| Formula | Space group | System | Functional | Electronic density of states near the Fermi level (within about 0.2 eV) [states/eV per atom] | Spin polarisation in the vicinity of the Fermi level [%] | Maximum site-projected spin moment [μ_B] | Energy difference ΔE with respect to the unstrained lattice [meV/atom] | Average in-plane stress (tensile positive) [GPa] | experiment |
|---|---|---|---|---|---|---|---|---|---|
| Cu<sub>2</sub>MnGeS<sub>4</sub> | I-42m | (001) plane strained biaxially by +2%, remaining dimensions unchanged | PBEsol | 0.092 | 8.15 | 4.021 | 7.462 | 3.292 | unstrained Cu2MnGeS4 (Pmn21): ordered moment = 4.3 μB (for Mn, neutron diffraction) |